DFT results

## beta-FeB in Pnma
r²SCAN results
remark: doubtful
mean atomic volume: 8 Å3/atom
lab value: volume = 8.23 Å³/atom (300 K, diffraction)

## BaSiOSe$_{2}$ in P2$_{1}$2$_{1}$2$_{1}$
PBEsol results
mean atomic volume: 24 Å3/atom

## Cu2HgSnS4 in I-42m, -4.5% uniaxial strain along [100]
PBEsol results
mean atomic volume: 21 Å3/atom

## In3GaAs3Sb in P4/mmm
PET-OMAD-S (machine-learned potential) results
mean atomic volume: 23 Å3/atom

## SnGe$_{3}$O$_{8}$ in C2/m, +1% uniaxial strain along [100]
rigid-ion Morse (force field) results
mean atomic volume: 10 Å3/atom

## Au2MoO4 in Fd-3m
r²SCAN results
mean atomic volume: 15 Å3/atom

## Sb$_{4}$Te$_{3}$ in R$\bar{3}$m
r2SCAN+rVV10 results
mean atomic volume: 32 Å3/atom

## ZrHfSe$_{2}$Te$_{2}$ in P2/m
r2SCAN+rVV10 results
mean atomic volume: 28 Å3/atom

## moganite (SiO$_{2}$) in C2/c, -0.8% biaxial strain in the (010) plane
PBEsol results
mean atomic volume: 13 Å3/atom
lab value: unstrained SiO2 (C2/c): volume = 12.67 Å³/atom (298 K, diffraction)

## Ga$_{2}$BAs$_{3}$ in Cmc2$_{1}$
PBEsol results
mean atomic volume: 19 Å3/atom

## InGa$_{4}$P$_{2}$N$_{2}$Sb in Cm
PBEsol results
mean atomic volume: 18 Å3/atom

## cubic ZnS
LDA results
mean atomic volume: 18 Å3/atom
lab value: volume = 19.09 Å³/atom (diffraction)

## LaBiO$_{3}$ in C2/m
PBEsol results
mean atomic volume: 18 Å3/atom

## RuIrNi$_{4}$Al$_{2}$C in P4/mmm, +2.4% uniaxial strain along [110]
SevenNet-0 (machine-learned potential) results
mean atomic volume: 12 Å3/atom

## IrSn$_{2}$ in Fm$\bar{3}$m, +0.8% biaxial strain in the (001) plane
PBEsol results
mean atomic volume: 21 Å3/atom
lab value: unstrained IrSn2 (Fm-3m): volume = 21.22 Å³/atom (diffraction)

## VNiSi in Pnma, +2.4% uniaxial strain along [001]
r²SCAN results
mean atomic volume: 12 Å3/atom

## Y3Lu3Al2N in Fmm2
HSE06 results
mean atomic volume: 24 Å3/atom

## Ta$_{2}$NbSe$_{4}$ in Pm
r²SCAN results
mean atomic volume: 22 Å3/atom

## Co$_{3}$Pd$_{2}$Ge$_{3}$ in P3m1
MACE-MPA-0 (machine-learned potential) results
mean atomic volume: 14 Å3/atom

## CaPO$_{3}$ in R$\bar{3}$
r2SCAN+D3(BJ) results
mean atomic volume: 10 Å3/atom

## rhombohedral UCdO$_{4}$
PBEsol+D3(BJ) results
mean atomic volume: 12 Å3/atom
lab value: UCdO4 (Cmmm): volume = 14.09 Å³/atom (diffraction)

## Sc$_{5}$AuAg$_{4}$ in P4/mmm
PBEsol results
mean atomic volume: 19 Å3/atom

## Mg$_{2}$SnSiN$_{4}$ in I$\bar{4}$, +1% uniaxial strain along [001]
PBEsol results
mean atomic volume: 12 Å3/atom

## triclinic Ag$_{2}$Mo$_{2}$O$_{7}$
PBEsol results
mean atomic volume: 13 Å3/atom
lab value: volume = 13.36 Å³/atom (diffraction)